First-principles data

In experiments on unstrained SrTiO3 (cubic perovskite, Pm-3m), the highest zone-centre phonon is 544 cm⁻¹ (single crystal, 300 K, infrared ellipsometry). When cubic strontium titanium oxide (space group Pm3̄m) (+3% strain along the [001] axis, no transverse cell relaxation) is calculated with PET-OMat-S (machine-learned potential) (remark: without LO-TO splitting), the top zone-centre optical mode is 493 1/cm.

We ran r²SCAN on B2 ruthenium monoaluminide (space group Pm3̄m) (remark: without LO-TO splitting) and found that its top zone-centre optical mode is 326 1/cm.

We ran PBE+D3(BJ) on Cd2I3Cl (space group R-3m) (+1.6% biaxial strain in the (0001) plane, other dimensions held) (remark: without LO-TO splitting) and found that its top zone-centre optical mode is 169 1/cm.

As measured, unstrained Te (crystalline tellurium (helical chains), P3121) has a highest zone-centre phonon of 144 cm⁻¹ (Raman spectroscopy). When trigonal tellurium (space group P3₁21) ((112̄0) biaxial strain, ε = +0.75%) is calculated with PET-MAD-S 1.6+D3(BJ) (machine-learned potential) (remark: without LO-TO splitting), the top zone-centre optical mode is 136 1/cm.

When IrCo3Si4 (space group Pm) is calculated with MACE-MPA-0 (machine-learned potential) (remark: without LO-TO splitting), the top zone-centre optical mode is 416 1/cm.

We ran GGA-PBE on a nanosheet of tin(IV) selenide (remark: without LO-TO splitting) and found that its top zone-centre optical mode is 253 1/cm.

When rhombohedral Hf₃Si₃N₈ (space group R3̄m) is calculated with MACE-MPA-0 (machine-learned potential) (remark: without LO-TO splitting), the top zone-centre optical mode is 841 1/cm.

We ran vdW-DF on hexagonal ReSTe (space group P6₃mc) (remark: without LO-TO splitting) and found that its top zone-centre optical mode is 345 1/cm.

We ran r²SCAN on a sheet of BSb (+1% biaxial strain in its plane) (remark: without LO-TO splitting) and found that its top zone-centre optical mode is 696 1/cm.

We ran PET-MAD-S 1.6 (machine-learned potential) on tetragonal HfWC₂ (space group P4/mmm) (remark: without LO-TO splitting) and found that its top zone-centre optical mode is 664 1/cm.

When hcp yttrium is calculated with GGA-PBEsol (remark: without LO-TO splitting), the top zone-centre optical mode is 153 1/cm.

We ran PET-OMat-S (machine-learned potential) on tetragonal MnCo₄Ni₃ (space group P4̄m2) (remark: without LO-TO splitting) and found that its top zone-centre optical mode is 270 1/cm.

When rhombohedral NBT (space group R3) is calculated with GGA-PBEsol (remark: without LO-TO splitting), the top zone-centre optical mode is 800 1/cm.

When orthorhombic ScNbH₂ (space group Pmmm) (+2.4% strain along the [100] axis, no transverse cell relaxation) is calculated with MACE-MPA-0 (machine-learned potential) (remark: without LO-TO splitting), the top zone-centre optical mode is 1336 1/cm.

When rhombohedral HfNiSi₄ (space group R3̄m) is calculated with PET-OMat-S (machine-learned potential) (remark: without LO-TO splitting), the top zone-centre optical mode is 394 1/cm.

Experiment gives Si0.5Ge0.5 (diamond-type random alloy, Fd-3m) a highest zone-centre phonon of 490 cm⁻¹ (film, 300 K, Raman scattering). We ran GGA-PBE on trigonal SiGe (space group P3m1) (at 4 GPa) (remark: without LO-TO splitting) and found that its top zone-centre optical mode is 498 1/cm.

When cubic Ba₂TiSnO₆ (space group Fm3̄m) is calculated with GGA-PBEsol (remark: without LO-TO splitting), the top zone-centre optical mode is 750 1/cm.

We ran AM05 on cubic SiGe₇ (space group P4̄3m) ((110) biaxial strain, ε = +2%) (remark: without LO-TO splitting) and found that its top zone-centre optical mode is 366 1/cm.

When cubic Cs₂LiAlH₆ (space group Fm3̄m) is calculated with SevenNet-l3i5 (machine-learned potential) (remark: without LO-TO splitting), the top zone-centre optical mode is 1300 1/cm.

We ran PET-OMat-S (machine-learned potential) on NbRu2 (space group Fd-3m) (remark: without LO-TO splitting) and found that its top zone-centre optical mode is 284 1/cm.

We ran GGA-PBEsol on cubic In₄Se₃S (space group Pm3̄m) (uniaxial strain ∥ [111]: +1.5%) (remark: without LO-TO splitting) and found that its top zone-centre optical mode is 155 1/cm.

We ran SevenNet-0 (machine-learned potential) on Ag2VNbO6 (space group Fm-3m) (remark: without LO-TO splitting) and found that its top zone-centre optical mode is 797 1/cm.

We ran rVV10 on hexagonal TaWSe₄ (space group P6̄m2) (remark: without LO-TO splitting) and found that its top zone-centre optical mode is 278 1/cm.

We ran PBEsol+D3(BJ) on tetragonal SnCdTe₂ (space group P4/mmm) (remark: without LO-TO splitting) and found that its top zone-centre optical mode is 123 1/cm.

When hexagonal WGa₂ (space group P6₃/mmc) is calculated with MACE-MPA-0 (machine-learned potential) (remark: without LO-TO splitting), the top zone-centre optical mode is 349 1/cm.

We ran SevenNet-l3i5 (machine-learned potential) on tetragonal Sn₂ZrTiO₆ (space group P4mm) (remark: without LO-TO splitting) and found that its top zone-centre optical mode is 870 1/cm.

When trigonal Hg₃S₂Se (space group P3m1) is calculated with PW91 (remark: without LO-TO splitting), the top zone-centre optical mode is 254 1/cm.

We ran PET-MAD-S 1.6+D3(BJ) (machine-learned potential) on B20 osmium monosilicide (remark: without LO-TO splitting) and found that its top zone-centre optical mode is 469 1/cm.

We ran PBE+D3(BJ) on ZrSe2 (space group P-3m1) (remark: without LO-TO splitting) and found that its top zone-centre optical mode is 249 1/cm.

We ran vdW-DF on MgAg2 (space group Fd-3m) (remark: without LO-TO splitting) and found that its top zone-centre optical mode is 246 1/cm.

We ran GGA-PBEsol on tetragonal BaAl₄ (space group I4/mmm) (remark: without LO-TO splitting) and found that its top zone-centre optical mode is 340 1/cm.

We ran SevenNet-0 (machine-learned potential) on monoclinic Al₈C₃Si₃ (space group C2/m) (remark: doubtful: it relaxed to a cell whose proportions differ from the given one's by over 8%; without LO-TO splitting) and found that its top zone-centre optical mode is 651 1/cm.